Q: What does r2SCAN0 give for a neutral Ga-on-Al antisite (GaAl) (site 4 of 4) in Ga4Al4N7P in Cm (periodic cell with 32 atoms)?
A: The theoretical width of the largest electronic gap close to E_F is 1.833 eV and the theoretical energy gap between occupied and unoccupied states is 1.833 eV.

Task: estimate the r2SCAN+rVV10 result for TlFeS2 in C2/m (remark: not the ground state; doubtful: the cells may be in different spin or electronic states, so their differences needn't come from the stated change).
Answer: density of states within about 0.4 eV of the Fermi energy 0.683 states/eV per atom

Q: What does HSE06 give for the ScAu2Al (110) surface in Fm-3m (9.2 Å thick layer)?
A: The theoretical energy band gap is 0.00 eV.
Experiment gives bulk ScAu2Al (Fm-3m) a band gap of 0 eV (a metal, no gap).

Task: estimate the GAM result for S substituting for Te (next to 3 Ge and 3 Sb) in GeSb2Se2Te2 in Cm (1 in 12) (remark: doubtful: it includes the strain energy of another functional's geometry).
Answer: substitution energy -0.16 eV

Task: estimate the PBEsol result for a neutral Au monovacancy (VAu) in Au3Ag7Al in P3 (33-site supercell, all Δμ = 0 relative to the elemental phases).
Answer: defect formation energy 1.12 eV

Q: What does HSE06 give for Nb4Mo3Cr in P4/mmm?
A: The theoretical energy band gap is 0.00 eV.

Q: What does optB88-vdW give for a neutral Pd monovacancy (VPd) in PdBiS in P213 (periodic cell with 24 atoms)?
A: The density of states within about 0.4 eV of the Fermi energy is 0.366 states/eV per atom.

Q: What does PBEsol give for ordered Hf0.25Zr0.75S1.5Se0.5 in Cm (remark: doubtful: it includes the strain energy of another functional's geometry)?
A: The formation energy from the elements is -1.57 eV atom⁻¹.

Q: What does PBEsol give for the Rh3Pt (100) surface in I4/mmm (7.6 Å thick layer)?
A: The γ_surf is 2.70 J/m².

Task: estimate the WC result for W2TiSiC4 in P3m1 (remark: doubtful: the average over energy may be far from the value at the Fermi level itself, and can even change the other way).
Answer: density of states within about 0.4 eV of the Fermi energy 0.419 states/eV per atom

Task: estimate the HSE06 result for Ga substituting for Sn (next to 1 C) in Sn3Si5C2Ge6 in P1 (1 in 6).
Answer: theoretical energy gap between occupied and unoccupied states 0.000 eV

Q: What does AM05 give for Cs5AuAs2 in R-3m (remark: doubtful: it includes the strain energy of another functional's geometry)?
A: The formation energy from the elements is -0.53 eV atom⁻¹.

Q: What does r2SCAN give for the Nb2Co3Ag (010) surface in Ama2 (12.4 Å thick layer)?
A: The density of states within about 0.2 eV of the Fermi energy is 1.173 states/eV per atom.

Q: What does PET-OMat-S (machine-learned potential) give for Y4ScAs5 in I4/m?
A: The formation energy from the elements is -1.50 eV atom⁻¹.

Q: What does LDA give for Y3NiSn5 in P31m?
A: The density of states within about 0.4 eV of the Fermi energy is 0.610 states/eV per atom.

Q: What does SOGGA give for a La substitutional on Sr (LaSr) in Sr2Pt3AgAl4 in P-4m2 (substituted fraction x = 1/8)?
A: The substitution energy is -0.67 eV.

Task: estimate the r2SCAN result for PbZr3O7 in P21/m.
Answer: cell parameter a 7.059 Å, lattice parameter b 4.005 Å and unit cell dimension c 11.65 Å

Q: What does HSE03 give for a slab model of the (0001) surface of Cr3N2 (thickness of about 7 Å, with substitution of the outermost N by C)?
A: The E_vac − E_F is 6.13 eV.

Task: estimate the r2SCAN+SOC result for CsNa2F3 in Immm.
Answer: theoretical energy band gap 6.50 eV

Q: What does HSEsol give for Hf3C2Sb in P63/mmc?
A: The density of states within about 0.4 eV of the Fermi energy is 0.291 states/eV per atom.

Q: What does HSE06 give for a Br substitutional on Se (BrSe) (site 3 of 5) in NbW3Se5Te3 in P3m1 (substituted fraction x = 1/15) (remark: doubtful: it includes the strain energy of another functional's geometry)?
A: The substitution energy is 1.85 eV.

Q: What does HSE06+D3 give for a sheet of Hf2ZrTiSe8 in C2/m (2 layers)?
A: The theoretical energy band gap is 0.80 eV.

Task: estimate the DSH result for a neutral Br vacancy in HgC4N2H4Br2 in C2/m (26-atom cell).
Answer: theoretical energy gap between occupied and unoccupied states 2.259 eV, net spin magnetic moment per cell 1 μ_B and maximum local spin moment 0.355 μ_B

Q: What does PBEsol give for Pd3CuZn in Cmcm?
A: The formation energy from the elements is -0.32 eV atom⁻¹.

Task: estimate the vdW-DF2 result for the (100) surface of Pt5NiGeSi2 in I-4m2 (3.9 Å film).
Answer: theoretical energy band gap 0.00 eV

Q: What does r2SCAN give for a Zn substitutional on Li (ZnLi) in LiMnO2 in Fddd (substituted fraction x = 1/8)?
A: The net spin magnetic moment per cell is 1 μ_B and the maximum local spin moment is 4.158 μ_B.

Q: What does SCAN+rVV10 give for a Pt substitutional on Ir (PtIr) in SrLaIr2Ga2 in P-3m1 (substituted fraction x = 1/8) (remark: doubtful: it includes the strain energy of another functional's geometry)?
A: The substitution energy is -1.19 eV.

Q: What does optB86b-vdW give for Pd2In3 in P-3m1?
A: The density of states within about 0.4 eV of the Fermi energy is 0.281 states/eV per atom.

Task: estimate the CAM-B3LYP result for a Se substitutional on O (SeO) (2-fold site) in ZnWO4 in P2/c (substituted fraction x = 1/16) (remark: doubtful: it relaxed to a cell whose proportions differ from the given one's by over 8%).
Answer: theoretical width of the largest electronic gap close to E_F 6.560 eV and theoretical energy gap between occupied and unoccupied states 6.560 eV

Q: What does HSE06 give for KAlS2 in C2/c?
A: The theoretical width of the largest electronic gap close to E_F is 4.556 eV and the theoretical energy gap between occupied and unoccupied states is 4.556 eV.

Q: What does mTASK give for a Re substitutional on In (ReIn) in wurtzite InN in P63mc (substituted fraction x = 1/24) (remark: doubtful: the moment doesn't fit the electron count, so bands are partly filled on this k-mesh)?
A: The net spin magnetic moment per cell is 2.25 μ_B and the maximum local spin moment is 1.606 μ_B.

Task: estimate the HSE06 result for a slab model of the (001) surface of TbScGe (thickness of about 8 Å, with substitution of the outermost Tb by Lu).
Answer: density of states within about 0.2 eV of the Fermi energy 1.044 states/eV per atom